Computed values

With PET-OMat-S (machine-learned potential), we obtain for Ba3BiAsS8 [P3m1] a cell volume per atom of 29.6 Å3/atom.
Calculations on B11 TiAu [P4/nmm] with DFT (PBEsol) yield a cell volume per atom of 16.4 Å3/atom. When TiAu (Pm-3m) is measured, the volume is 17.23 Å³/atom (diffraction).
Calculations on NbNi4 [Imma] with MACE-MPA-0 (machine-learned potential) yield a cell volume per atom of 12.2 Å3/atom.
Calculations on NbMo₃ [R-3m, no. 166] with DFT (PBEsol) yield a cell volume per atom of 15.8 Å3/atom.